Q: What does r2SCAN+rVV10 give for rhombohedral Ba₃As₂S₈ [R-3m]?
A: The hydrostatic pressure coefficient of the energy gap is -35.6 meV/GPa, the computed ∂E_g/∂(ln V) is 1.54 eV, the computed V(∂E_g^dir/∂V) is 1.54 eV and the K is 43.2 GPa.

Q: What does r2SCAN+rVV10 give for BaLaNiS3 [Cmcm]?
A: The hydrostatic pressure coefficient of the energy gap is -23.3 meV/GPa, the computed ∂E_g/∂(ln V) is 1.20 eV, the computed V(∂E_g^dir/∂V) is 0.96 eV, the slope of ln(magnetic moment) vs. ln(volume) is 0.21 and the K is 51.4 GPa.

Q: What does r2SCAN+rVV10 give for cubic (NH₄)₂PtCl₆ [Fm-3m]?
A: The hydrostatic pressure coefficient of the energy gap is -76.7 meV/GPa, the computed ∂E_g/∂(ln V) is 1.79 eV, the computed V(∂E_g^dir/∂V) is 1.79 eV and the K is 23.3 GPa.

Q: What does r2SCAN give for V3Sb(PO4)6 [P1]?
A: The hydrostatic pressure coefficient of the energy gap is -13.5 meV/GPa, the computed ∂E_g/∂(ln V) is 0.82 eV, the computed V(∂E_g^dir/∂V) is 0.77 eV, the slope of ln(magnetic moment) vs. ln(volume) is 0.17 and the K is 61.1 GPa.

Q: What does r2SCAN+U give for tetragonal Mg₃MnO₄ [I4/mmm]?
A: The hydrostatic pressure coefficient of the energy gap is 22.8 meV/GPa, the computed ∂E_g/∂(ln V) is -3.71 eV, the computed V(∂E_g^dir/∂V) is -4.36 eV, the slope of ln(magnetic moment) vs. ln(volume) is 0.09 and the K is 163 GPa.

Task: estimate the r2SCAN+rVV10 result for triclinic C₄H₉Br₂NO₂Pb₂ [P-1].
Answer: hydrostatic pressure coefficient of the energy gap -172 meV/GPa, computed ∂E_g/∂(ln V) 2.82 eV, computed V(∂E_g^dir/∂V) 2.19 eV and K 16.3 GPa

Task: estimate the r2SCAN+rVV10 result for monoclinic Sn₂SiF₈ [C2/m].
Answer: hydrostatic pressure coefficient of the energy gap -78.9 meV/GPa, computed ∂E_g/∂(ln V) 1.69 eV, computed V(∂E_g^dir/∂V) 1.83 eV and K 21.4 GPa

Task: estimate the r2SCAN result for trigonal SrAl₂Si₂O₈ [P-3c1].
Answer: hydrostatic pressure coefficient of the energy gap 41.8 meV/GPa, computed ∂E_g/∂(ln V) -3.98 eV, computed V(∂E_g^dir/∂V) -3.98 eV and K 95.2 GPa
When SrAl2Si2O8 (monoclinic feldspar, C2/c) is measured, the bulk modulus is 84 GPa (single crystal, single-crystal XRD in diamond-anvil cell).